First-principles data

| Compound | Symmetry | System | experimental value | Functional | Result |
|---|---|---|---|---|---|
| tungsten mononitride | C2/m | - | - | revPBE | computed band gap 0.00 eV |
| Pt3Te2 | - | 2D form | - | DFT (PBE) | work function 3.92 eV |
| FePtPdNi | R3m | +1% biaxial strain in the (10-10) plane | - | DFT (PBEsol) | lattice constant a 2.659 Å; lattice constant c 25.73 Å; density 13.04 g/cm³; mean distance to the nearest neighbour 2.541 Å; shortest distance from Pt to its first shell of neighbours 2.649 Å; longest distance from Pt to its first shell of neighbours 2.857 Å |
| cobalt(II) bromide | - | 2D form, +0.8% uniaxial strain along a shortest lattice vector | - | revPBE | ionization potential 5.69 eV |
| GeRuSe4 | Cmmm | - | - | DFT (PBE) | density of states within about 0.2 eV of the Fermi level 0.836 states/eV per atom |
| NiCuAl2 | P4/mmm | +3.6% biaxial strain in the (001) plane, other dimensions held | - | PW91 | density of states within about 0.2 eV of the Fermi level 0.267 states/eV per atom; mean Fermi velocity 8.621 10⁵ m/s; energy relative to the unstrained cell 27.97 meV/atom; mean in-plane stress, positive in tension 8.869 GPa |
| In3GaTe4 | P3m1 | -3% biaxial strain in the (0001) plane, other dimensions held | - | PBE+D3(BJ) | hole mass (harmonic mean over directions) 0.199 m_e; energy relative to the unstrained cell 16.14 meV/atom; mean in-plane stress, positive in tension -2.568 GPa |
| CdI2-type tin diselenide | - | - | smallest direct gap = 1.97 eV (CdI2 type, single crystal, 77 K, allowed direct transitions, optical absorption edge) | PBE0 | computed smallest direct gap 2.111 eV |
| Au4In7Sb | Amm2 | -1.5% uniaxial strain along [010] | - | PET-OMAD-S (machine-learned potential) | volume 23.5 Å³ per atom |
| Cs2PtC2 | P-3m1 | - | volume = 28.71 Å³/atom (diffraction) | DFT-LDA | volume 26.9 Å³ per atom |
| Gd3Pd4As2P2 | Pmmm | - | - | PBE+U | largest spin moment on one atom 6.920 μB |
| Ge3BiGaTe6 | R3m | +1.2% biaxial strain in the (0001) plane | - | rev-vdW-DF2 | strain normal to the (0001) plane -1.471 % |
| Ta3VC4 | Pm-3m | on the lattice of Hf3VC4 | - | WC | computed band gap 0.00 eV |
| ordered Si0.5Sn0.5 | Pmma | +0.75% biaxial strain in the (001) plane | - | PET-MAD-S 1.6 (machine-learned potential) | lowest optical phonon at the zone centre (negative if imaginary) 77.77 cm⁻¹ |
| AgAl | Pmmn | - | AgAl (R-3m): volume = 17.18 Å³/atom (diffraction) | DFT (r2SCAN) | volume 16.3 Å³ per atom |
| ordered Cd0.5Zn0.5Te | P-4m2 | +1.2% biaxial strain in the (110) plane | - | DFT (r2SCAN) | lowest optical phonon at the zone centre (negative if imaginary) 45.00 cm⁻¹ |